Computed values

Calculations on rhombohedral Sc<sub>3</sub>S<sub>2</sub> (R-3m, #166) with r2SCAN yield a maximum on-site magnetic moment of 0.24 μB, a magnetisation μ<sub>0M</sub> of 0.10 T, a magnitude of the spin polarization at the Fermi level of 37 % and an energetic preference for ferromagnetism over the lowest-lying alternative ordering of 6 meV per magnetic atom.

Calculations on monoclinic Sn<sub>2</sub>MnHo (P2<sub>1</sub>/m, #11) with r2SCAN yield a compression modulus of 60 GPa.

With r2SCAN, we obtain for the (001) surface of orthorhombic Al<sub>5</sub>Si (Cmmm, #65) a surface formation energy of 0.98 J m⁻².

Calculations on tetragonal Ga<sub>3</sub>Co (P4<sub>2</sub>/mnm, #136) with r2SCAN yield an enthalpy of formation of -0.19 eV/atom. Experimentally, it has a formation enthalpy of -118 kJ/mol (give or take 0.023, by high-temperature direct synthesis calorimetry).

With r2SCAN0, we obtain for larnite (dicalcium silicate) a calculated electronic band gap of 7.93 eV.

With the RPA on a reaction (on r2SCAN's orbitals), we obtain for rhombohedral Ga<sub>4</sub>AuRh<sub>5</sub> (R-3m, #166) (reaction: release_Ga) an energy to release solid gallium (RPA) of 1.45 eV per Ga atom.

With diffusion Monte Carlo on cohesion (with LDA's fixed nodes, against r2SCAN), we obtain for cubic ZrBa<sub>6</sub>O<sub>8</sub> (Fm-3m, #225) a DMC correction to E<sub>coh</sub> of -0.07 eV/atom.

Calculations on orthorhombic Al<sub>2</sub>BeSiN<sub>4</sub> (Pmn2<sub>1</sub>, #31) with HSE06 yield a calculated minimum direct energy gap of 6.49 eV.

With r2SCAN, we obtain for the (31-1) surface of monoclinic Sn<sub>3</sub>Ca<sub>2</sub>O<sub>8</sub> (C2/m, #12) a surface formation energy of 0.98 J m⁻².

Calculations on cubic In<sub>5</sub>Y<sub>3</sub>O<sub>12</sub> (Ia-3d, #230) with r2SCAN yield an atomic volume of 13.7 Å3/atom.

Calculations on Ca3V2O7 (Cmc21) with r2SCAN+U yield an atomic volume of 11.6 Å3/atom.

Calculations on MnCo3Ga2 (Cmmm) with r2SCAN yield a shear elastic modulus of 91 GPa and a Young's modulus of 231 GPa.